With GFN1-xTB (tight binding), we obtain for 2H-gallium arsenide a V/N of 24.1 Å^3/atom. As measured, GaAs (F-43m) has a volume of 22.59 Å³/atom (diffraction).

Calculations on Mg4SnGeSi2N8 (P1) with PET-OMat-S (machine-learned potential) yield a V/N of 12.0 Å^3/atom.

Calculations on sodium scandium tetrafluoride (NaScF4) (P-6) with r2SCAN yield a V/N of 10.5 Å^3/atom. Experiment gives NaScF4 (P31) a volume of 12.50 Å³/atom (293 K, diffraction).

Calculations on LiBeSb (P6_3/mmc) with r2SCAN+D3(BJ) yield a V/N of 19.0 Å^3/atom. When LiBeSb (P63mc) is measured, the volume is 16.78 Å³/atom (diffraction).

With r2SCAN, we obtain for double perovskite Ba2ScNbO6 a V/N of 14.0 Å^3/atom.

Calculations on B1-molybdenum mononitride with PBEsol yield a V/N of 9.9 Å^3/atom. When MoN (P63mc) is measured, the volume is 10.01 Å³/atom (diffraction).

With PET-MAD-S 1.6 (machine-learned potential), we obtain for TlAlO2 (Fd-3m) a V/N of 16.0 Å^3/atom. Experiment gives TlAlO2 (R-3m) a volume of 14.90 Å³/atom (diffraction).

Calculations on beryllium fluoride (BeF2) (Fm-3m) with PET-OMat-S (machine-learned potential) yield a V/N of 8.0 Å^3/atom. When BeF2 (P6222) is measured, the volume is 12.43 Å³/atom (diffraction).

With SevenNet-0 (machine-learned potential), we obtain for LaMn2Ge2 (I4/mmm) a V/N of 18.3 Å^3/atom.

Calculations on CrMnAs2 (Pmc2_1) with PBE (remark: doubtful: it relaxed to a cell whose proportions differ from the given one's by over 8%) yield a V/N of 17.0 Å^3/atom.

Calculations on Ge7Si (P3m1) ((0001)-plane biaxial strain: +0.5%) with PBE yield a V/N of 23.7 Å^3/atom.

With SevenNet-l3i5 (machine-learned potential), we obtain for pyrite platinum diphosphide a V/N of 15.9 Å^3/atom. In experiments on it, the volume is 15.40 Å³/atom (diffraction).